Benchmark for pyrochlore Yb2Ge2O7

Volume
- experiment: 10.78 Å³/atom (diffraction)
- calculated, r2SCAN: 10.79 Å³/atom